Computed values

Formula & Symmetry & Case & Method & Remark & Result & lab value \\
\hline
ordered AlP$_{0.5}$As$_{0.5}$(100) surface & Pmn2$_1$, No. 31 & 5.9 Å slab & PBEsol & - & CBM depth below vacuum 5.20 eV & - \\
BaZrO$_3$(100) surface & I4/mcm, No. 140 & 9.0 Å slab & PBE0@PBE & - & CBM depth below vacuum 1.42 eV & - \\
Bi$_2$Sb$_4$Te$_9$ & Cm, No. 8 & - & MACE-MPA-0+D3(BJ) (machine-learned potential) & - & VRH shear modulus G 17.81 GPa; Hill Young's modulus E$_H$ 46.23 GPa; Poisson's ratio (Hill) 0.298 & - \\
ordered In$_{0.75}$Ga$_{0.25}$Se & - & tin atom occupying an indium lattice site (Sn$_{In}$) (site 3 of 3) in a sheet, 16.7% Sn substitution & PBEsol & - & computed largest eigenvalue gap in the neighborhood of the Fermi level 1.079 eV; computed HOMO-LUMO energy gap ΔE$_{HL}$ 0.000 eV & - \\
TiSnS$_2$Se$_2$ & P3m1, No. 156 & neutral selenium-site vacancy (V$_{Se}$) (next to 3 Ti), 24-atom simulation cell & HSE06 & doubtful & computed largest eigenvalue gap in the neighborhood of the Fermi level 0.210 eV; net spin magnetic moment per cell 2 μB; maximum local spin moment 0.628 μB & - \\
HfMo & Cmmm, No. 65 & - & PBEsol & - & density of electronic states g(E) within roughly 0.2 eV on either side of the Fermi level 1.072 states/eV per atom; average Fermi velocity 5.299 10⁵ m/s & - \\
PtNiGe$_2$(010) surface & P2$_1$/m, No. 11 & 5.4 Å slab & PBE+rVV10L & - & density of electronic states g(E) within roughly 0.2 eV on either side of the Fermi level 0.519 states/eV per atom & - \\
ScGeSbTe$_4$ & R3m, No. 160 & - & rev-vdW-DF2 & doubtful: the gap is so narrow that the bands may be inverted & hole eff. mass (directional harmonic avg.) 0.191 m₀ & - \\
ZnGeO$_3$ & Ibam, No. 72 & - & PBE & - & lattice parameter along the a axis 9.888 Å; b 10.07 Å; lattice parameter c 5.768 Å; ρ 4.300 g/cc; average nearest-neighbour interatomic distance 1.809 Å; mean Ge–neighbor distance (4 nearest neighbors) 1.768 Å & - \\
ZrSnS$_2$Se$_2$ & Pm, No. 6 & - & LDA & - & density of electronic states g(E) within roughly 0.2 eV on either side of the Fermi level 0.206 states/eV per atom & - \\
ordered Sn$_{0.25}$Ge$_{0.75}$ & P3m1, No. 156 & neutral germanium-site vacancy (V$_{Ge}$) (next to 4 Ge), 36-atom simulation cell & PBE & - & density of electronic states g(E) within roughly 0.4 eV on either side of the Fermi level 0.184 states/eV per atom & - \\
CN$_{2}$Ta$_{2}$W (010) & Amm2 & film 4.4 angstroms in thickness & r2SCAN & - & E$_{vac}$ − E$_F$ 4.12 eV & - \\
L10 CoPt(110) surface & - & 11.4 Å slab & PBEsol & - & net magnetic moment μ 1.20 Bohr magnetons per atom & - \\
Pb2SnI6 & P-3m1 & S substituting for I (site 1 of 3), 1 in 24 & HSEsol & - & net spin magnetic moment per cell 1 μB; maximum local spin moment 0.235 μB & - \\
SnPtSe$_4$ & C2/m, No. 12 & free-standing 2D crystal, N = 2 layers & vdW-DF & - & ionization potential 5.78 eV & - \\
chalcopyrite CdGeAs$_2$(110) surface & - & 8.4 Å slab & PET-OMat-S (machine-learned potential) & - & specific surface energy 0.44 J/m^2 & - \\
WMoGeSi$_3$ & P4mm, No. 99 & - & PET-OMat-S (machine-learned potential) & - & volume per atom 14.0 Å³/atom & - \\
YInH6O6 & P-6 & - & B3LYP & doubtful: it includes the strain energy of another functional's geometry & formation energy referenced to the P63/m phases of YH$_3$O$_3$ and InH$_3$O$_3$ 28.46 meV/atom & - \\
B2AsSb & R3m & - & r2SCAN & - & computed bandgap 0.81 eV & - \\
VCo$_2$NiSi$_2$(010) surface & P2$_1$/m, No. 11 & 3.5 Å slab & PBEsol & - & density of electronic states g(E) within roughly 0.2 eV on either side of the Fermi level 0.881 states/eV per atom & - \\
SnPS$_3$ & R$\bar{3}$, No. 148 & free-standing 2D crystal, N = 2 layers & rev-vdW-DF2 & - & hole eff. mass (directional harmonic avg.) 0.522 m₀ & - \\
ThCoSn & P$\bar{6}$2m, No. 189 & indium atom occupying a tin lattice site (In$_{Sn}$), 1 of 9 replaced & r2SCAN & - & lattice parameter along the a axis 7.356 Å; lattice parameter c 4.034 Å; ⟨d⟩ from the doped site to its 12 NNs 3.101 Å; lattice volume change on a per-atom basis -0.028 % & - \\
SrHfSb$_2$Te$_2$ & Pmm2, No. 25 & neutral hafnium self-interstitial (Hf$_{i}$), -0.75% biaxial strain in the (100) plane of the ordered structure, 24-atom supercell, referenced to the pure elements & PBEsol & doubtful & ΔE$_f$ 0.53 eV & - \\
ordered ZnS$_{0.5}$Se$_{0.5}$(11$\bar{2}$0) surface & P3m1, No. 156 & 9.9 Å slab & HSE06+D3(BJ)-ATM & - & ionization potential 6.54 eV & - \\
HfPtS$_2$Te$_2$ & Pm, No. 6 & free-standing 2D crystal, layer number N = 1 & PBE+D3(BJ) & - & density of electronic states g(E) within roughly 0.2 eV on either side of the Fermi level 0.290 states/eV per atom & - \\
ordered PtSi$_{0.5}$Ge$_{0.5}$ & Pmc2$_1$, No. 26 & - & PBEsol & - & density of electronic states g(E) within roughly 0.4 eV on either side of the Fermi level 0.252 states/eV per atom; formation energy referenced to the Pnma phases of PtSi and PtGe 14.10 meV/atom & - \\
Sn$_3$SSe$_5$ & - & free-standing 2D crystal & r2SCAN & - & computed bandgap 1.23 eV & - \\
beta-GaAlO$_3$(001) surface & - & 11.0 Å slab & PBE0@PBE & - & computed E$_g$^dir 4.237 eV & GaAlO3 (alloy, R-3c): band gap = 6.45 eV (film, XPS energy-loss onset) \\
ordered Ta$_{0.5}$Nb$_{0.5}$C & P$\bar{6}$m2, No. 187 & - & PBE & - & volume per atom 13.2 Å³/atom & - \\
ordered EuSe$_{0.25}$S$_{0.75}$ & Pm$\bar{3}$m, No. 221 & - & PW91 & - & maximum local spin moment 6.737 μB & - \\
ScNbSi4 & I4/mmm & neutral Sc vacancy, 24-atom cell & PBE & - & density of electronic states g(E) within roughly 0.4 eV on either side of the Fermi level 0.489 states/eV per atom & - \\
CsCl-type AlRh & - & neutral aluminum-on-rhodium antisite (Al$_{Rh}$), Rh-rich case, periodic cell with 32 atoms & PET-OMat-S (machine-learned potential) & - & ΔE$_f$ 4.86 eV & - \\